DFT results

Crystal; Space group; System; Method; Remark; Result; measured
V2CSn; No. 166; -; SG4; -; "density of states within about 0.2 eV of the Fermi level 1.029 states/eV per atom; mean Fermi velocity 3.015 10⁵ m/s"; -
ZrTiZn; No. 107; at the lattice parameters of ZrTiAg; DFT-HSE06; -; "density of states within about 0.2 eV of the Fermi level 0.784 states/eV per atom; mean Fermi velocity 3.824 10⁵ m/s"; -
ZrCuSiAs-type CeCuOSe; -; at the lattice parameters of CeCuOTe; DFT-PBEsol; -; "density of states within about 0.2 eV of the Fermi level 1.828 states/eV per atom; spin polarisation near the Fermi level 99.91 %; largest spin moment on one atom 0.870 μB"; -
PdSn2; No. 225; -; DFT-PBEsol; -; "density of states within about 0.2 eV of the Fermi level 0.388 states/eV per atom; mean Fermi velocity 9.612 10⁵ m/s; shear modulus (Hill average) 22.77 GPa; Young's modulus (Hill average) 63.19 GPa; elastic constant C11 127.9 GPa; elastic constant C12 76.86 GPa"; -
CrAu3; No. 221; -; DFT-PBEsol; -; "density of states within about 0.2 eV of the Fermi level 0.489 states/eV per atom; mean Fermi velocity 4.802 10⁵ m/s; spin polarisation near the Fermi level 4.14 %; shear modulus (Hill average) 25.47 GPa; Young's modulus (Hill average) 72.49 GPa; elastic constant C11 175.8 GPa"; -
Ti2S; No. 164; at the lattice parameters of Zr2S; DFT-r2SCAN; -; "density of states within about 0.2 eV of the Fermi level 0.630 states/eV per atom; Drude plasma energy (mean over directions) 2.006 eV; Drude plasma energy (along c) 2.565 eV; resistivity times mean free path, ρλ (mean over directions) 34.34 10⁻¹⁶ Ω m²; resistivity times mean free path, ρλ (in the basal plane) 47.24 10⁻¹⁶ Ω m²; resistivity times mean free path, ρλ (along c) 22.21 10⁻¹⁶ Ω m²"; -
Zr2MoSe3Te3; No. 156; -; DFT-PBEsol; -; density of states within about 0.2 eV of the Fermi level 0.356 states/eV per atom; -
Ca2Pd3; Immm; -; BEEF-vdW; -; density of states within about 0.2 eV of the Fermi level 0.352 states/eV per atom; -
WPt; No. 51; -; TM; doubtful: the average over energy may be far from the value at the Fermi level itself, and can even change the other way; density of states within about 0.2 eV of the Fermi level 0.639 states/eV per atom; -
CoNi2Cu; No. 123; -; optPBE-vdW; -; "density of states within about 0.2 eV of the Fermi level 0.848 states/eV per atom; mean Fermi velocity 3.361 10⁵ m/s; spin polarisation near the Fermi level -60.43 %; largest spin moment on one atom 1.703 μB"; -
Pd4AuIn; No. 12; under 6 GPa; DFT-PBEsol; -; density of states within about 0.2 eV of the Fermi level 0.465 states/eV per atom; -
CaAu2Si; No. 166; -; DFT-r2SCAN; -; "density of states within about 0.2 eV of the Fermi level 0.356 states/eV per atom; mean Fermi velocity 8.800 10⁵ m/s; Drude plasma energy (mean over directions) 6.459 eV; Drude plasma energy (in the basal plane) 7.692 eV; Drude plasma energy (along c) 2.607 eV; resistivity times mean free path, ρλ (mean over directions) 11.71 10⁻¹⁶ Ω m²"; -
PbIn2S2Te2; R3m; -; rVV10; -; density of states within about 0.2 eV of the Fermi level 0.345 states/eV per atom; -
RuRhPtAl3; No. 38; +3% (001) biaxial strain, out-of-plane dimension fixed; HSE12; -; "density of states within about 0.2 eV of the Fermi level 0.149 states/eV per atom; energy relative to the unstrained cell 35.99 meV/atom; mean in-plane stress, positive in tension 13.34 GPa"; -
cubic Ni4N; -; (001) biaxial strain, ε = +2.4%; SCAN; doubtful: the cells may be in different spin or electronic states, so their differences needn't come from the stated change; "density of states within about 0.2 eV of the Fermi level 1.213 states/eV per atom; spin polarisation near the Fermi level -34.43 %; largest spin moment on one atom 0.825 μB"; -
YAl2; P6/mmm; -; DFT-r2SCAN; -; "density of states within about 0.2 eV of the Fermi level 0.388 states/eV per atom; mean Fermi velocity 6.321 10⁵ m/s"; -
FeGaSi; No. 216; -; DFT-HSE06; doubtful: a missing or small moment may come from starting with too little spin, or none; "density of states within about 0.2 eV of the Fermi level 0.633 states/eV per atom; mean Fermi velocity 5.659 10⁵ m/s"; -
MoTaC2; No. 156; -; DFT-HSE06; -; density of states within about 0.2 eV of the Fermi level 0.335 states/eV per atom; -
Nb3Pd; No. 223; -; BEEF-vdW; -; "density of states within about 0.2 eV of the Fermi level 1.299 states/eV per atom; shear modulus (Hill average) 69.68 GPa; Young's modulus (Hill average) 185.3 GPa; elastic constant C11 334.7 GPa; elastic constant C12 104.4 GPa; elastic constant C44 49.18 GPa"; -
LaPdZn2Al; No. 44; -; PBEsol+U+SOC; -; density of states within about 0.2 eV of the Fermi level 0.677 states/eV per atom; -
Hf2CoZnGe2; No. 156; -; DFT-PBEsol; -; "density of states within about 0.2 eV of the Fermi level 0.544 states/eV per atom; shear modulus (Hill average) 73.45 GPa; Young's modulus (Hill average) 188.9 GPa; elastic constant C11 249.4 GPa; elastic constant C12 114.2 GPa; elastic constant C13 102.5 GPa"; -
La2Pt; No. 140; at the lattice parameters of La2Ni; DFT-PBEsol; -; "density of states within about 0.2 eV of the Fermi level 1.052 states/eV per atom; Drude plasma energy (mean over directions) 3.715 eV; Drude plasma energy (in the basal plane) 3.363 eV; Drude plasma energy (along c) 4.336 eV; resistivity times mean free path, ρλ (mean over directions) 14.14 10⁻¹⁶ Ω m²; resistivity times mean free path, ρλ (in the basal plane) 16.16 10⁻¹⁶ Ω m²"; -
CaFeO3; No. 221; at the lattice parameters of BaFeO3; DFT-HSE06; -; "density of states within about 0.2 eV of the Fermi level 0.086 states/eV per atom; spin polarisation near the Fermi level 99.45 %; largest spin moment on one atom 3.760 μB"; CaFeO3 (Pnma): ordered moment 3.5 μB (for Fe, the larger of two Fe moments, in a spiral model, at 15 K, by neutron diffraction, on a powder)
HfTi2Hg3; P4/mmm; -; DFT-r2SCAN; -; density of states within about 0.2 eV of the Fermi level 0.551 states/eV per atom; -